Within SevenNet-0 (machine-learned potential), lonsdaleite (C) (space group P63/mmc) (-0.8% biaxial strain in the (0001) plane) is found to have an E_strain of 2.380 meV per atom and a mean in-plane stress σ∥ (positive = tensile) of -8.583 GPa.
CoZnO2 (space group P-6m2) was studied in rigid-ion Morse (force field) (remark: doubtful: it relaxed to a cell whose proportions differ from the given one's by over 8%), where its C44 equals 91.93 GPa, its νH equals 0.357, its polycrystalline P-wave velocity equals 5.901 km/s, its shear sound speed (polycrystalline) equals 2.785 km/s and its Debye temperature from elastic constants equals 419.9 K.
La2RuAlO6 (space group R-3) (uniaxial strain ∥ [0001]: -1.5%, transverse dimensions constant) was studied in PBE, where its net magnetic moment μ equals 0.1 μB per atom.
NbWS2Se2 (space group P3m1) was studied in GFN1-xTB (tight binding), where its cell volume per atom equals 17 A^3/atom.
CdZn5S6 (space group P3m1) (under an applied pressure of 1.5 GPa) was studied in r2SCAN, where its change in cell volume equals -1.898 %.
Li2Zn2GaSb (space group Pm) was studied in r²SCAN+rVV10, where its D(E) averaged from about 0.4 eV below to about 0.4 eV above EF equals 0.163 states/eV per atom.
ordered In0.5Ga0.5Sb (space group P3m1) was studied in PBE+D3 (remark: without LO-TO splitting), where its top zone-centre optical mode equals 219 cm-1.
Within r²SCAN+D3(BJ)-ATM, LaBiAl2O6 (space group R32) (under biaxial strain of +2% in the (0001) plane, other dimensions fixed) is found to have a computed lowest direct bandgap of 3.141 eV.
Within rSCAN, a sheet of BiSbS3 is found to have a computed lowest direct bandgap of 1.464 eV.
Within PBE, ordered Ga0.5Al0.5Sb (space group P3m1) (under biaxial strain of -4.5% in the (11-20) plane, other dimensions fixed) (remark: without LO-TO splitting) is found to have a top zone-centre optical mode of 347 cm-1.
In2S3 (space group R-3m) (under biaxial strain of +1.5% in the (0001) plane, other dimensions fixed) was studied in PET-OMat-S+D3(BJ) (machine-learned potential) (remark: without LO-TO splitting), where its top zone-centre optical mode equals 278 cm-1. In experiments on unstrained In2S3 (tetragonal defect spinel, I41/amd), the highest zone-centre phonon is 367 cm⁻¹ (Raman scattering).
Within PBEsol, RuFe2Pt (space group P4/mmm) (under uniaxial strain of -0.8% in the [110] direction) is found to have an average transverse strain of 0.196 %.
MnHfO3 (space group R3c) was studied in SevenNet-l3i5 (machine-learned potential) (remark: without LO-TO splitting), where its top zone-centre optical mode equals 722 cm-1.
KAgO (space group I4/mmm) was studied in PBE, where its electron effective mass m* equals 0.61 m_0.
Ta4AlGeC2 (space group P-6m2) was studied in PET-OMat-S (machine-learned potential), where its C44 equals 140.4 GPa.
rock-salt ScN (space group Fm-3m) (-2.25% biaxial strain in the (001) plane, other dimensions held) was studied in SCAN, where its computed energy gap equals 0.2 eV. Measurements on unstrained ScN (Fm-3m) find a band gap of 0.9 eV.